Computed values

When trigonal FeLi₂O₂F (space group P-3m1) is calculated with r2SCAN, the maximum site-projected spin moment is 4.120 Bohr magnetons. When SiO2 (P3221) is measured, the volume is 12.58 Å³/atom (diffraction). When α-quartz silicon(IV) oxide is calculated with rev-vdW-DF2, the average volume per atom is 12.2 Å3/atom. We ran r2SCAN on monoclinic Ti₂V₂Si₃Pd (space group Pm) (-1% uniaxial strain along [001]) and found that its average volume per atom is 14.5 Å3/atom. We ran PBE+D3(BJ) on monoclinic ScCuI₃Br (space group Cm) and found that its average nearest-neighbor distance at the 6-coordinate Sc site is 2.814 Å. We ran MS2 on Na3ScF2I4 (space group I4/mmm) (remark: doubtful: it includes the strain energy of another functional's geometry) and found that its ΔHf is -1.92 eV/atom. When a sheet of ZrSn3S8 (+1.2% biaxial strain in its plane) is calculated with PET-MAD-S 1.6 (machine-learned potential), the strain energy is 3.185 meV atom⁻¹ and the mean in-plane 2D stress (positive = tensile) is 1.061 N/m. We ran PET-MAD-S 1.6 (machine-learned potential) on SnSi3C2Ge2 (space group Pmm2) (remark: doubtful: it relaxed to a cell whose proportions differ from the given one's by over 8%) and found that its average volume per atom is 16.4 Å3/atom. We ran r²SCAN+rVV10 on orthorhombic SnMgO₂ (space group Imma) and found that its calculated direct band gap is 2.064 eV. We ran PBEsol on trigonal NbTi₂N₃ (space group P-3m1) and found that its N(E) within ~0.2 eV of EF is 0.448 states/eV per atom. When rhombohedral ordered AgTa₀.₅Nb₀.₅O₃ (space group R3) is calculated with HSE06@PBE, the calculated band gap is 3.99 eV. When InGaN2 (space group P3m1) (+1% biaxial strain in the (0001) plane) is calculated with GFN1-xTB (tight binding) (remark: without LO-TO splitting), the ω_max(Γ) is 461 1/cm. When monoclinic ScSbSTe₂ (space group Pm) is calculated with MACE-MPA-0 (machine-learned potential), the average volume per atom is 30.6 Å3/atom.